With PBEsol, we obtain for NbW7 in Pm-3, no. 200 an average volume per atom of 16.2 A^3/atom.
With r2SCAN, we obtain for AuCuPd2 in P3m1, no. 156 (on the lattice of Pd2CuIn) a ρλ figure of merit for c-axis transport of 15.88 10⁻¹⁶ Ω m².
With r2SCAN, we obtain for rock-salt ZrN in Fm-3m an electrical resistivity at 300 K of 14.6 μΩ-cm. As measured, it has a resistivity of 14 μΩ cm (NaCl type).
Calculations on Li in Im-3m, no. 229 with LDA yield an average volume per atom of 19.0 A^3/atom. When it is measured, the volume is 21.05 Å³/atom (20 K, diffraction).
With PET-OMat-S (machine-learned potential), we obtain for MoN2Nb in Pmm2, no. 25 a G_VRH of 182.1 GPa, a Young's modulus (Voigt–Reuss–Hill average) of 463.8 GPa, a VRH Poisson's ratio of 0.273, a polycrystalline longitudinal sound velocity of 8.295 km s⁻¹, a transverse sound velocity vt of the polycrystalline aggregate of 4.634 km s⁻¹ and a ΘD (elastic) of 698.9 K.
Calculations on rock-salt CTi (-1% uniaxial strain along [111]) with r2SCAN yield an electronic density of states near the Fermi level (within about 0.2 eV) of 0.131 states/eV per atom, an unscreened plasma energy averaged over polarisation directions of 3.808 eV, a free-carrier plasma energy in the ab plane of 3.752 eV, a c-axis unscreened plasma energy of 3.916 eV, a directionally averaged resistivity–mean free path product of 23.53 10⁻¹⁶ Ω m² and a product of resistivity and electron mean free path in the ab plane of 24.55 10⁻¹⁶ Ω m².
Calculations on MoTi in Pm-3m, no. 221 with r2SCAN yield an average volume per atom of 15.7 A^3/atom.
With PBEsol, we obtain for Al2InN3 in P3m1, no. 156 a D_calc of 4.844 g/cm3, a mean nearest-neighbour distance of 1.922 angstrom, a lattice parameter a of 3.227 angstrom, a c-axis length of 8.011 angstrom and an average nearest-neighbor distance at the 4-coordinate In site of 2.099 angstrom.
Calculations on Cu3S4Ta in I-42m, no. 121 with optB88-vdW (remark: doubtful: it includes the strain energy of another functional's geometry) yield a ΔEf of -0.66 eV per atom.
Calculations on A15 IrNb3 with PBEsol yield an average volume per atom of 16.7 A^3/atom. Experiment gives it a volume of 16.92 Å³/atom (diffraction).
Calculations on cubic AsB with PET-OMAD-S (machine-learned potential) yield a G_VRH of 107.7 GPa, a Young's modulus (Voigt–Reuss–Hill average) of 254.8 GPa, a second-order elastic constant C11 of 243.3 GPa, a second-order elastic constant C12 of 79.04 GPa, a second-order elastic constant C44 of 129.2 GPa and a Γ-point frequency of the computational cell's topmost phonon branch of 727.5 cm⁻¹. When it is measured, the shear modulus is 128 GPa (zinc blende, single crystal, from measured elastic constants), the Young's modulus is 388 GPa (cubic, single crystal), the C11 is 291 GPa (single crystal, 295 K, picosecond interferometry), the C12 is 79.5 GPa (zinc blende, single crystal, from C11 and literature bulk modulus) and the C44 is 149 GPa (cubic, single crystal, 298 K).
With LDA, we obtain for CrB-type BNb (+1.12% shear strain between [010] and [001]) an electronic density of states near the Fermi level (within about 0.2 eV) of 0.237 states/eV per atom and a mean carrier speed at the Fermi energy of 5.896 10⁵ m/s.
With TPSS, we obtain for vacancy-ordered double perovskite Cl6Rb2Ti in Fm-3m, no. 225 a computed direct band gap of 2.379 eV.
Calculations on HgO2Sr in R-3m, no. 166 (on the lattice of BaHgO2) with PBEsol (remark: without LO-TO splitting) yield an ω_max(Γ) of 586 cm⁻¹.
Calculations on AuGeLa in P6_3mc, no. 186 (+1.5% biaxial strain in the (0001) plane) with PET-MAD-S 1.6 (machine-learned potential) (remark: doubtful) yield an E_strained − E_unstrained of 4.924 meV atom⁻¹ and an average in-plane stress (σxx + σyy)/2 (tensile > 0) of 2.126 GPa.
With PBEsol, we obtain for half-Heusler GeHfPt (+0.8% uniaxial strain along [001]) a D_calc of 12.95 g/cm3, a mean nearest-neighbour distance of 2.649 angstrom, a shortest Pt nearest-neighbour distance of 2.649 angstrom, a longest Pt–X distance (X = first-shell neighbor) of 2.649 angstrom and a strain averaged over the two transverse directions of -0.293 %.